Crystal & Space group & System & Functional & Remark & Result & experiment \\
\hline
orthorhombic LiInOTe & Pmm2, no. 25 & - & DFT-PBEsol & without LO-TO splitting & highest zone-center phonon 431 cm-1 & - \\
cubic PbTiO3 & Pm-3m & started as Pm-3m & SCAN & - & volume 12.1 Å³/atom & PbTiO3 (P4mm): volume 12.62 Å³/atom (298 K, diffraction) \\
HfSnS4 & Cmmm & -1.6% biaxial strain in the (001) plane & DFT-PBEsol & - & volume 22.1 Å³/atom & - \\
rhombohedral ordered Sn$_{0.4}$Si$_{0.6}$ & R3m, no. 160 & - & DFT-PBEsol & - & volume 25.8 Å³/atom & - \\